{"compound": "potassium tungsten sulfide (K3WS4)", "space_group": "I-43m", "method": "WC", "density of states within about 0.2 eV of the Fermi level [states/eV per atom]": 0.651}
{"compound": "K2NiF4-type dicalcium silicate", "system": "Ni substitutional on Ca, Ni doping level: 25%", "method": "r2SCAN meta-GGA", "net spin moment of the cell [μB]": 2, "largest spin moment on one atom [μB]": 1.601}
{"compound": "Fe2Pd2NiPt5", "space_group": "P1", "method": "r2SCAN meta-GGA", "density of states within about 0.4 eV of the Fermi level [states/eV per atom]": 0.725, "spin polarisation near the Fermi level [%]": -38.42, "largest spin moment on one atom [μB]": 3.419, "energy of mixing from FePdNi3 and FePdPt3 in the P-1 structure [meV/atom]": -21.13}
{"compound": "zirconium platinum sulfide (Zr2PtS6)", "space_group": "P-3m1", "system": "neutral missing Pt atom, 36 atoms per supercell, pure elements as reference", "method": "r2SCAN+D3(BJ)", "formation energy [eV]": 4.2}
{"compound": "copper gallium telluride (Cu4GaTe5)", "space_group": "Cm", "system": "neutral missing Te atom (site 3 of 5), 30 atoms per supercell, pure elements as reference", "method": "HSE06 hybrid DFT", "remark": "doubtful: it includes the strain energy of another functional's geometry", "formation energy [eV]": 1.4}
{"compound": "calcium lanthanum selenide (CaLa3Se4)", "space_group": "Pm-3m", "system": "neutral Ca antisite on the Se site (next to 6 La), 32 atoms per supercell, pure elements as reference", "method": "GGA-PBEsol", "formation energy [eV]": 7.0}
{"compound": "hafnium titanium tin selenide (HfTiSnSe6)", "space_group": "Cm", "method": "GAM", "remark": "doubtful: it includes the strain energy of another functional's geometry", "formation energy [eV per atom]": -0.5}
{"compound": "BaMgIn3 intermetallic", "space_group": "I-4m2", "method": "GGA-PBEsol", "volume [Å³ per atom]": 29}
{"compound": "CSiGe2", "space_group": "Pmn21", "method": "WC", "density of states within about 0.4 eV of the Fermi level [states/eV per atom]": 0.065}
{"compound": "LiNbFeSn intermetallic", "space_group": "F-43m", "system": "Os substitutional on Fe, substitution level 1/8", "method": "DD-RSH-CAM", "calculated widest gap near the Fermi level [eV]": 0.574, "calculated gap between filled and empty levels [eV]": 0.574}
{"compound": "Cs2Ni3S4", "space_group": "P63/mmc", "system": "As substituting for S (site 1 of 2), 1 in 16", "method": "r2SCAN+rVV10", "substitution energy [eV]": 1.7}
{"compound": "Ge2STe", "space_group": "P21/m", "system": "(100) surface, 5.8 Å film", "method": "HSE06 hybrid DFT", "remark": "doubtful: the cell's symmetry or starting geometry may have kept it from a lower structure", "calculated band gap [eV]": 1.4}
{"compound": "Pb3Mg5S4Se2Te2", "space_group": "I4mm", "method": "PET-OMat-S (machine-learned potential)", "highest zone-centre vibration of the computed cell [cm⁻¹]": 269.7}
{"compound": "CoNi3Cu2", "space_group": "P3m1", "system": "(11-20) surface, 4.9 Å film", "method": "r2SCAN meta-GGA", "mean distance to the nearest neighbour [Å]": 2.382, "distance between the film's outermost nuclei [Å]": 3.661, "shortest distance between two atoms [Å]": 2.352}
{"compound": "barium molybdenum oxide (Ba3MoO6)", "space_group": "C2/m", "system": "(010) slab, film 6.0 angstroms in thickness", "method": "HSE06 hybrid DFT", "ionization potential [eV]": 5.1}
{"compound": "Ni2AgCuIn8 intermetallic", "space_group": "P422", "system": "Au substitutional on Ni (site 2 of 2), substitution level 1/4", "method": "r2SCAN+rVV10", "substitution energy [eV]": -0.1}
{"compound": "LaRuGe3", "space_group": "I4mm", "system": "(100) surface, 4.4 Å film", "method": "HSE03+SOC", "remark": "doubtful: it includes the strain energy of another functional's geometry", "surface energy [J/m²]": 1.2}
{"compound": "cesium potassium lithium antimonide (CsKLiSb)", "space_group": "P21/m", "method": "PBEsol+D3", "remark": "doubtful: it includes the strain energy of another functional's geometry", "energy of mixing from K2LiSb and Cs2LiSb in the Cmcm structure [meV/atom]": -6.905}
{"compound": "Sn7GeSi6", "space_group": "R3m", "system": "Pb substitutional on Sn (site 6 of 7), substitution level 1/21", "method": "GGA-PBEsol", "remark": "doubtful: it relaxed to a cell whose proportions differ from the given one's by over 8%", "density of states within about 0.4 eV of the Fermi level [states/eV per atom]": 0.195}
{"compound": "B-Ta2O5", "space_group": "C2/c", "method": "HSE06 hybrid DFT", "volume [Å³ per atom]": 12, "observed": "Ta2O5 (Pmmm): volume = 12.73 Å³/atom (diffraction)"}
{"compound": "Pt2I3Br2Cl", "space_group": "P1", "method": "GGA-PBEsol", "volume [Å³ per atom]": 30}
{"compound": "Ti5Cu3Al2 intermetallic", "space_group": "P3m1", "method": "HSE12s", "density of states within about 0.4 eV of the Fermi level [states/eV per atom]": 0.560}
{"compound": "GaIn2P2As", "space_group": "P-3m1", "system": "neutral In antisite on the P site, 24 atoms per supercell, pure elements as reference", "method": "optB88-vdW", "remark": "doubtful: it includes the strain energy of another functional's geometry", "formation energy [eV]": 0.5}
{"compound": "TaSn2 intermetallic", "space_group": "P3112", "method": "MVS", "density of states within about 0.4 eV of the Fermi level [states/eV per atom]": 0.385}